| crystal | space group | case | method | remark | result | observed |
|---|---|---|---|---|---|---|
| monoclinic Hf2WTiO8 | No. 5 | sulfur at the oxygen position (S_O) (next to 2 Hf and 1 W), 1 in 24 | rMS-RPBEl | doubtful: the cells may differ in a second way, such as a distortion that only some of them made, so their differences needn't come from the stated change | DOS within ~0.4 eV of EF 0.280 states/eV per atom; spin polarization P close to the Fermi level 71.96 %; maximum local spin moment 1.481 μB | - |
| MgNi2O5 | C2221 | neutral Mg interstitial, 32-atom cell | PBEsol | doubtful: the moment doesn't fit the electron count, so bands are partly filled on this k-mesh | M_tot per cell 0.642 μB; maximum local spin moment 0.781 μB | - |
| InPbClI2 | Cmcm | sheet, 1 layer | r2SCAN+rVV10 | - | E_vac − E_VBM 5.8 eV | - |
| FrHClBr | Pm | - | r2SCAN | - | cell length a 5.650 Å; lattice parameter b 4.881 Å; unit cell dimension c 5.804 Å | - |
| V3Rh7 | - | slab cut parallel to the (100) plane, about 13 Å thick ({110} on the underlying cubic axes), with Pt for the outermost Rh | r2SCAN | - | DOS within ~0.2 eV of EF 0.825 states/eV per atom | - |
| orthorhombic ScAgSe2(010) surface | No. 19 | 9.8 Å film | LDA | - | calculated minimum direct band gap 0.961 eV | - |
| Sc3Co2Zn | P4/mmm | (101) surface, 8.9 Å film | PBEsol | - | vacuum work function 3.6 eV | - |
| tetragonal V8Sn(101) surface | No. 139 | 8.6 Å film | PBEsol | - | DOS within ~0.2 eV of EF 1.170 states/eV per atom | - |
| tetragonal LuFeNO(110) surface | No. 123 | 4.6 Å film | r2SCAN | - | calculated band-gap energy 0.0 eV | - |
| tetragonal Ta4VGe3(101) surface | No. 140 | 11.1 Å film | HISS | - | vacuum work function 4.3 eV | - |
| hexagonal Cu2Sn3(0001) surface | No. 194 | 12.6 Å film | HSE06 | - | calculated band-gap energy 0.0 eV | - |
| monoclinic sodium ferrite (NaFeO2) | No. 7 | - | r2SCAN+rVV10 | - | maximum local spin moment 3.682 μB | NaFeO2 (β, Pna21): ordered moment 4.2 μB (for Fe, 290 K) |
| trigonal CsRbTeF6 | No. 143 | neutral fluorine self-interstitial (F_i), 27-atom cell | BLYP | - | M_tot per cell 1 μB; maximum local spin moment 0.135 μB | - |
| monoclinic BaHfAs2O8 | No. 12 | chlorine at the oxygen position (Cl_O) (site 2 of 3), 1 in 24 | r2SCAN | - | M_tot per cell 1.001 μB; maximum local spin moment 0.248 μB | - |
| monoclinic ZrVO4 | No. 13 | neutral interstitial copper (Cu_i), 24-atom cell, from the pure elements | PBEsol | - | energy of formation 3.3 eV | - |
| Cd2Hg2ZnSe2S3 | Cm | - | PBEsol | - | Cd2Hg2ZnS5–Cd2Hg2ZnSe5 mixing energy (Cm endmembers as reference) -0.829 meV per atom | - |
| Y2CoIn8 | Cmmm | Lu substituting for Y, 1 in 6 | HISS | - | DOS within ~0.4 eV of EF 0.311 states/eV per atom | - |
| orthorhombic V2AuS4 | No. 44 | - | PET-OMAD-S (machine-learned potential) | - | softest optical mode frequency at q = 0 (negative if unstable) 65.46 cm⁻¹ | - |
| triclinic Ga5AlPSb5 | No. 1 | selenium at the antimony position (Se_Sb) (site 5 of 5), 1 in 10 | rev-vdW-DF2 | doubtful: it includes the strain energy of another functional's geometry | substitution energy E_sub -0.6 eV | - |
| monoclinic Cs2GeSb2 | No. 15 | tin at the germanium position (Sn_Ge), 1 in 6 | r2SCAN | - | substitution energy E_sub -0.3 eV | - |
| trigonal PbBAsO5 | No. 144 | - | WC | - | calculated width of the largest electronic gap close to EF 3.589 eV; calculated highest occupied to lowest unoccupied eigenvalue gap 3.589 eV | - |
| orthorhombic Ru3CoAl4 | No. 69 | - | PET-OMat-S (machine-learned potential) | - | V/N 13 A^3/atom | - |
| MnNi6Zn | P-6m2 | neutral Ni vacancy (site 2 of 2), 24-atom cell | PBEsol | - | DOS within ~0.4 eV of EF 1.173 states/eV per atom; spin polarization P close to the Fermi level -13.90 %; M_tot per cell 16.33 μB; maximum local spin moment 3.122 μB | - |
| cubic Cs2InCrI6 | No. 225 | - | TPSS | not the ground state | calculated band-gap energy 0.8 eV | - |
| orthorhombic Cr5B6 | No. 65 | - | PBEsol+DMFT | - | largest paramagnetic-state d-shell local moment at long times 0.256 μB; largest instantaneous d-shell magnetic moment 1.882 μB | - |
| orthorhombic ordered Cd0.5Zn0.5S(010) surface | No. 26 | 6.9 Å film | HISS | - | calculated band-gap energy 3.5 eV | - |
| cubic TiMnCoGe(110) surface | No. 216 | 4.1 Å film | PBEsol | - | surface energy γ 2.2 J/m^2 | - |
| triclinic TaW3S5Se3 | No. 1 | neutral sulfur vacancy defect (Vac_S) (site 2 of 5), 24-atom cell, from the pure elements | N12 | doubtful: it includes the strain energy of another functional's geometry | energy of formation 3.2 eV | - |
| aluminum arsenide (AlAs) | - | indium at the aluminum position (In_Al), 1 in 16 | HSE06@PBE | - | calculated width of the largest electronic gap close to EF 2.085 eV; calculated highest occupied to lowest unoccupied eigenvalue gap 2.085 eV | undoped AlAs (zinc blende, F-43m): band gap 2.2 eV (300 K) |
| L12 CoPt3 | - | - | optB86b-vdW | - | magnetization M 0.7 μB per atom | saturation moment per atom 0.61 μB |
| trigonal Hf2NbC3 | No. 164 | neutral carbon vacancy defect (Vac_C) (next to 3 Hf and 3 Nb), 24-atom cell | r2SCAN | - | mean outward displacement of first-shell atoms from the defect site 0.077 Å; largest displacement magnitude among host-lattice atoms 0.097 Å | - |
| W2V2S5Te3 | P3m1 | - | PBEsol+DMFT | - | largest paramagnetic-state d-shell local moment at long times 0.667 μB; largest instantaneous d-shell magnetic moment 1.937 μB | - |